At the r2SCAN level, BiBrCdCl5Rb (P1, triclinic) shows a cell volume per atom of 34.2 Å3/atom.

According to HSE06, Zr3NbFe4P4 (Pm) has a cell volume per atom of 13.3 Å3/atom.

According to r2SCAN, MgHgSe2 (Cm) has a cell volume per atom of 27.8 Å3/atom.

At the SevenNet-l3i5 (machine-learned potential) level, Pb4SnTe5 (Immm, orthorhombic) shows a cell volume per atom of 34.9 Å3/atom.

At the r2SCAN level, AlAu6Ba2Mg (R-3m, rhombohedral) shows a cell volume per atom of 25.1 Å3/atom.

According to r2SCAN, GaLa2Ni2 (P4/mbm, tetragonal) has a cell volume per atom of 21.1 Å3/atom.

At the PBEsol level, Ga6LaNi4 (P-6m2, hexagonal) shows a cell volume per atom of 14.8 Å3/atom.

According to r2SCAN, GeNi2Si (P21/m, monoclinic) has a cell volume per atom of 12.6 Å3/atom.

At the MACE-MPA-0 (machine-learned potential) level, Zn3BN3 (P4/mmm) shows a cell volume per atom of 10.9 Å3/atom.

According to r²SCAN+rVV10, FeSi2 (P4/mmm) has a cell volume per atom of 12.2 Å3/atom. Measurements on FeSi2 (P4/mmm) find a volume of 12.88 Å³/atom (diffraction).

According to PBEsol, NiSc (Pm-3m, cubic) has a cell volume per atom of 15.2 Å3/atom. Measurements on it find a volume of 15.94 Å³/atom (diffraction).

At the HSE06 level, In2MgN6Si2Zn (P1, triclinic) shows a cell volume per atom of 11.9 Å3/atom.

According to PBEsol, MoNiP (P-62m, hexagonal) has a cell volume per atom of 12.0 Å3/atom. When MoNiP (P-62m) is measured, the volume is 12.24 Å³/atom (diffraction).

At the HSE06 level, HK3O8Se2 (C2/m, monoclinic) shows a cell volume per atom of 16.3 Å3/atom. In experiments on HK3O8Se2 (C2/c), the volume is 15.53 Å³/atom (diffraction).

According to MACE-MPA-0 (machine-learned potential), AgCuGa4 (P4/mmm, tetragonal) has a cell volume per atom of 18.4 Å3/atom.

At the optPBE-vdW level, Cu2MoPt3 (P4/mmm, tetragonal) shows a cell volume per atom of 14.6 Å3/atom.